- monoclinic Al2In3SbTe6 (space group No. 12): r2SCAN V/N 29.9 A^3/atom
- ZrInSi2 (space group P4/mmm): optB88-vdW V/N 18.8 A^3/atom
- orthorhombic Bi2SnPd (space group No. 65): PET-OMat-S (machine-learned potential) V/N 28.1 A^3/atom
- antiperovskite AlLa3C: OFR2 V/N 27.5 A^3/atom
- RbCdSbBr3Cl3 (space group P1), -1.6% uniaxial strain along [100]: PET-OMat-S+D3(BJ) (machine-learned potential) V/N 33.2 A^3/atom
- rhombohedral Ga2In2N3Sb (space group No. 160), at 8 GPa: r2SCAN V/N 16.1 A^3/atom
- CaMg2SeS2 (space group Immm): SCAN+rVV10 V/N 20.3 A^3/atom
- triclinic Sc2TeSe3 (space group No. 1): PBEsol V/N 24.7 A^3/atom
- beta-W: GFN1-xTB (tight binding) V/N 17.7 A^3/atom; vs experiment: volume = 16.42 Å³/atom (diffraction)
- Ru2N (space group Pnnm): PET-MAD-S 1.6 (machine-learned potential) V/N 11.5 A^3/atom
- triclinic PbIn2ICl5 (space group No. 1): r2SCAN V/N 31.4 A^3/atom
- cubic GaPd2Zr (space group No. 225): MS2 V/N 16.2 A^3/atom
- trigonal YCa2S3 (space group No. 164): r2SCAN V/N 22.2 A^3/atom
- trigonal InLiTe2 (space group No. 164), -1.5% uniaxial strain along [11-20]: r2SCAN+rVV10 V/N 26.6 A^3/atom
- BSi2As (space group I-42d), at 4.5 GPa: r2SCAN+D4 V/N 15.5 A^3/atom
- orthorhombic FeVNb (space group No. 74), -2.4% biaxial strain in the (010) plane: PET-OMat-S (machine-learned potential) V/N 13.7 A^3/atom
- hexagonal Hf3La (space group No. 187): r2SCAN+SOC V/N 24.9 A^3/atom
- monoclinic GaCu2Sr (space group No. 12): HISS V/N 21.3 A^3/atom; vs experiment: GaCu2Sr (R-3m): volume = 20.96 Å³/atom (diffraction)
- herzenbergite (SnS): r2SCAN V/N 25.5 A^3/atom; vs experiment: volume = 24.31 Å³/atom (diffraction)
- rhombohedral Mo6Ta (space group No. 166): HSE06 V/N 15.7 A^3/atom
- rhombohedral SnSi7 (space group No. 146): SCAN0 V/N 19.3 A^3/atom
- BaLaNi2Bi2 (space group P-3m1): optPBE-vdW V/N 27.9 A^3/atom
- orthorhombic CdMg2CaO4 (space group No. 65): PBEsol V/N 11.6 A^3/atom
- tetragonal Na2Te (space group No. 129): PET-OMAD-S (machine-learned potential) V/N 29.3 A^3/atom; vs experiment: Na2Te (Fm-3m): volume = 32.42 Å³/atom (diffraction)
- rhombohedral ZnIr2Sr (space group No. 166): vdW-DF-cx V/N 22.0 A^3/atom
- cubic IrNbTaTi (space group No. 216), -1% biaxial strain in the (001) plane: PBEsol V/N 15.6 A^3/atom
- Ra2SO (space group Imm2): r2SCAN-L V/N 29.8 A^3/atom
- tetragonal Ga2Ni3W (space group No. 123): PBEsol V/N 12.2 A^3/atom
- monoclinic AlNb (space group No. 8): PBEsol V/N 16.5 A^3/atom
- hexagonal PdIn (space group No. 194): rev-vdW-DF2 V/N 20.8 A^3/atom
- Mn (space group R-3m), +2% biaxial strain in the (0001) plane: LDA V/N 10.3 A^3/atom; vs experiment: unstrained Mn (I-43m): volume = 12.21 Å³/atom (298 K, diffraction)
- AlBN2 (space group P3m1), -0.5% biaxial strain in the (0001) plane: PBEsol V/N 8.2 A^3/atom